Within GAM, zinc substituting for aluminum (site 1 of 5) in trigonal Al₁₀MoW (P312, No. 149) (sublattice concentration 1/30) is found to have a substitution energy of 0.60 eV.
The (110) surface of Pb4GeSe5 (I4) (13.4 Å film) was studied in PBEsol, where its surface energy γ equals 0.33 J/m^2.
Within PBEsol, B substituting for N (next to 6 V) in Ti2V2CN3 (R-3m) (1 in 12) is found to have an average DOS within approximately ±0.4 eV of the Fermi level of 0.516 states/eV per atom.
orthorhombic ScOCl (Pmmn, No. 59) was studied in HSE06+D3, where its calculated band-gap energy equals 6.03 eV.
Within AM05, a neutral tin self-interstitial in hexagonal Sn₅Cu₆Au (P6̄m2, No. 187) (pure-element reservoirs, 36-atom supercell) (remark: doubtful: it includes the strain energy of another functional's geometry) is found to have a ΔE_f of -0.90 eV.
tetragonal GaAlPt₁₂Hf₂ (I4/mmm, No. 139) was studied in HSE06, where its volume equals 15.4 A^3/atom.
Within PBEsol, molybdenum substituting for titanium in hexagonal In₃PdIrTi₃ (P6̄, No. 174) (sublattice concentration 1/9) is found to have a substitution energy of 1.53 eV.
Within r²SCAN+SOC, monoclinic Sc₄As₂SeS (P2/m, No. 10) is found to have an average DOS within approximately ±0.4 eV of the Fermi level of 0.389 states/eV per atom.
NiBiTe (P3m1) was studied in r2SCAN, where its average DOS within approximately ±0.4 eV of the Fermi level equals 0.421 states/eV per atom.
tetragonal GaCd₂AgTe₄ (I4̄2m, No. 121) was studied in r2SCAN, where its lattice parameter a equals 6.468 angstrom and its lattice constant c equals 12.60 angstrom.
Within vdW-DF-cx, rhombohedral TiBaF₆(112̄0) (R3̄m, No. 166) (11.1 Å thick layer) (remark: doubtful: it includes the strain energy of another functional's geometry) is found to have a surface energy γ of 0.39 J/m^2.
Within r²SCAN0, Bi substituting for Zn in ZnAl2GeN4 (I-42m) (1 in 5) (remark: doubtful: the cell isn't fully relaxed) is found to have a calculated largest energy gap near the Fermi level of 2.479 eV, a calculated E_gap (HOMO-LUMO) of 0.000 eV, a total spin magnetic moment of the cell of 0.250 Bohr magnetons and a highest spin moment of any atom of 0.025 Bohr magnetons.
Within r2SCAN, a neutral V vacancy in Hf3Zr2VN6 (P4mm) (48-atom cell) (remark: not the ground state) is found to have an average displacement of first-nearest-neighbor atoms away from the defect site of 0.129 angstrom and a displacement d_max of the most displaced host atom of 0.150 angstrom.
Phosphorus substituting for zinc in ilmenite-type SnZnO₃ (x_P = 25%) was studied in HSE06 (remark: doubtful: it relaxed to a cell whose proportions differ from the given one's by over 8%), where its calculated largest energy gap near the Fermi level equals 0.844 eV, its calculated E_gap (HOMO-LUMO) equals 0.844 eV, its total spin magnetic moment of the cell equals 1 Bohr magnetons and its highest spin moment of any atom equals 0.178 Bohr magnetons. Experimentally, undoped SnZnO3 (R-3) has a band gap of 3.7 eV (powder, optical absorption).
Within r2SCAN, a neutral N vacancy (site 3 of 5) in Ga6N5As (Cm) (24-atom cell, from the pure elements) is found to have a ΔE_f of 3.21 eV.
rhombohedral Al₄CuIr₂ (R3̄m, No. 166) was studied in MACE-MPA-0 (machine-learned potential), where its bulk modulus K equals 164 GPa.
Within HSE06, orthorhombic Hg₄CdSeTe₄(010) (Imm2, No. 44) (6.8 Å thick layer) is found to have an EA of 4.15 eV.
tetragonal HgCdS₂(100) (P4̄m2, No. 115) (10.4 Å thick layer) was studied in PBEsol, where its ionization energy equals 5.69 eV.
Within MS-B86bl, W substituting for Mo in MoAl5 (R-3c) (1 in 8) is found to have an average DOS within approximately ±0.4 eV of the Fermi level of 0.254 states/eV per atom.
The (100) surface of FrLiPo (P4/nmm) (15.4 Å film) was studied in optB86b-vdW (remark: doubtful: it includes the strain energy of another functional's geometry), where its surface energy γ equals 0.34 J/m^2.
Within N12, tetragonal Zn₄AgSr₅(110) (P4/mmm, No. 123) (10.7 Å thick layer) is found to have a work function of 2.40 eV.
A neutral helium interstitial defect in tetragonal Ni₂Nb₂GeSi (P4mm, No. 99) (supercell of 24 atoms) was studied in HSE06, where its average DOS within approximately ±0.4 eV of the Fermi level equals 0.488 states/eV per atom.
Within r²SCAN+SOC, a neutral zirconium vacancy defect (14-fold site) in tetragonal CuPtZr₄ (P4/mmm, No. 123) (supercell of 24 atoms) is found to have an average DOS within approximately ±0.4 eV of the Fermi level of 0.831 states/eV per atom.
Within SevenNet-l3i5 (machine-learned potential), tetragonal CoMoNb₂ (P4/mmm, No. 123) (remark: without LO-TO splitting) is found to have a highest-frequency Γ mode without LO–TO splitting of 217 cm-1.